Simulation summary

## KBiO3 (Pn-3, No. 201), neutral vacant K site (3-fold site), 60-atom cell
LDA results
remark: doubtful: the moment doesn't fit the electron count, so bands are partly filled on this k-mesh
net μ_spin per cell: 0.799 μB
largest on-site spin moment: 0.035 μB

## wolframite-type MgMoO4 (P2/c, No. 13), vanadium incorporated on the Mo sublattice, 1 in 4
HSE06 results
theoretical max. energy gap near EF: 2.879 eV
theoretical energy separation between the highest filled and lowest empty states: 0.000 eV
net μ_spin per cell: 1 μB
largest on-site spin moment: 0.314 μB
experiment: undoped MgMoO4 (C2/m): band gap = 4.97 eV (single crystal, optical absorption edge)

## Ba2ScPd4Sb3 (P-4m2), neutral Pd vacancy (site 2 of 3), 30-atom cell, from the pure elements
optB88-vdW results
remark: doubtful: it includes the strain energy of another functional's geometry
ΔEf: 0.58 eV

## GaAl4AsSb4 (Imm2), (100) surface, 6.4 Å film
r2SCAN results
IP: 5.20 eV